Computed values

r2SCAN gives K₄RhO₄ (I4/m) a largest atomic moment of 1.34 μB, a magnetisation of 0.00 T and a lead of parallel spins over the best other order of -7 meV per magnetic atom.

r2SCAN predicts that Na₂In₃ (P4/m) has a net moment of 0.0 μB/atom.

r2SCAN predicts that ReGaSi (P4/nmm) has a shear modulus of 171.2 GPa and a Young's modulus of 408 GPa.

r2SCAN predicts that TaBO4 (I41/amd) has a static permittivity of 14.

r2SCAN+rVV10 predicts that O'3-NaNiO₂ (C2/m) has an energy above competing phases of -37 meV/atom.

PBE predicts that Na₄OBr₂ (I4/mmm) has a volume of 22 Å³/atom. Experimentally, Na4OBr2 (I4/mmm) has a volume of 21.77 Å³/atom (diffraction).

HSE06 predicts that TlZn₃GaO₆ (R3m) has a theoretical least direct gap of 2.06 eV.

r2SCAN+U predicts that sarcopside-type Ni₃(PO₄)₂ (remark: the magnetic order is undecided) has a largest atomic moment of 1.72 μB, a magnetisation of 0.17 T and a lead of parallel spins over the best other order of -5 meV per magnetic atom.

r2SCAN+rVV10 gives KCu₄S₄ (Cmmm) a density of 3.82 g/cm³, an energy above competing phases of 74 meV/atom, a cohesive energy of 3.75 eV/atom and a states at Fermi level of 0.71 per eV per atom.

r2SCAN predicts that RbPd₂Bi (R3̄m) has a net moment of 0.0 μB/atom.

HSEsol predicts that Rb₂PdCl₅ (I4/mmm) has a volume of 30 Å³/atom.

the RPA on formation and cohesion (on PBEsol's orbitals) gives cubic BaZrO₃ (Pm3̄m) a cohesive energy by the RPA of 6.54 eV per atom.

r2SCAN gives Ta₅NiP₂ (Ima2) a volume of 15 Å³/atom.

HSE06 gives Rb2TlLuF6 (P21) an energy of formation of -3.2 eV/atom.

HSE06 gives Magnéli phase V₃O₅ (P2/c) an energy of formation of -2.7 eV/atom. In experiments on it, the formation enthalpy is -462 kcal/mol (298 K).

r2SCAN+rVV10 gives orthorhombic MnGeN₂ a density of 5.50 g/cm³ and a cohesive energy of 4.74 eV/atom. Measurements on it find a density of 5.388 g/cm³ (MgGeN2 type, orthorhombic, calculated from unit cell).